First-principles data

[r2SCAN+rVV10] W2VSnSe8 (space group P3m1): magnetic moment = 0.10 μB per atom
[GLLB-SC] Mo2SSe3 (space group P3m1), -3% equibiaxial strain in (0001): calculated band gap = 1.42 eV
[DFT-PBEsol] Bi-IV (space group Cmce), +4.5% uniaxial strain along [001]: lattice constant a = 11.09 Å, lattice constant b = 6.598 Å, lattice constant c = 6.829 Å, density = 11.12 g/cm³, mean distance to the nearest neighbour = 3.309 Å, shortest distance from Bi to its first shell of neighbours = 3.247 Å; vs expt.: Bi (Cmce): a = 4.53, c = 4.87 Å (film, 1 layer, 295 K, STM, on the paper's own axes); unstrained Bi (A7, R-3m): density = 9.8 g/cm³ (293 K)
[MACE-MPA-0 (machine-learned potential)] Zr3Co2Cu (space group P4/mmm), +0.5% equibiaxial strain in (001): volume = 16.8 Å³ per atom